Simulation summary

r2SCAN run on Zr5Sn3O(11-22) surface (#193) finished: work function Φ = 3.80 eV
the study of adsorption in HSE06 (starting from r2SCAN's structures) run on AlTiN2(001) surface (#123) finished: adsorption energy E_ads of H at the HSE06 level = -0.68 eV
r2SCAN+U run on Cu2As2O7 (C2/c) finished: volume = 12.5 Å3/atom [observed: volume = 12.40 Å³/atom (293 K, diffraction)]
r2SCAN+rVV10 run on SrSc2Hf4S12 (#162) finished: formation energy from the elements = -1.99 eV per atom
r2SCAN run on BaSrHfSnO6 (F-43m) finished: electronic dielectric permittivity εel (r2SCAN meta-GGA) = 4.05
r2SCAN+rVV10 run on InAlAs2 (Pna21), (120) surface finished: IP = 5.39 eV
r2SCAN run on BaCa7N4Br4 (#160) finished: elastic shear modulus = 33 GPa, Young's modulus E = 82 GPa
rev-vdW-DF2 run on AgGa6Br6Cl5 (#1) finished: ρ = 3.81 g/cc, energy relative to competing phases = 77 meV atom⁻¹
r2SCAN+rVV10 run on CsNb3O6 (#148) finished: bulk modulus B = 84 GPa
r2SCAN+U run on KLiCu2Si4O10F2 (#12) finished: ρ = 3.39 g/cc
r2SCAN+rVV10 run on RbBi2 (#194) finished: volume = 36.5 Å3/atom
r2SCAN run on EuZn7V16O48 (C2/m), (11-1) surface (remark: perhaps lowered by a distortion) finished: surface energy per unit area = 0.88 J m⁻²
r2SCAN+rVV10 run on chalcopyrite silver aluminum telluride finished: bulk modulus B = 50 GPa
HSE06 run on Ag4HgGe2S7 (#9) finished: calculated Eg = 1.66 eV
r2SCAN run on Sc2Hf3B2C4(151) surface (#63) finished: work function Φ = 3.38 eV
HSE06 run on Cu8Mo3O16(SO4) (#6) finished: ρ = 4.45 g/cc, energy relative to competing phases = 26 meV atom⁻¹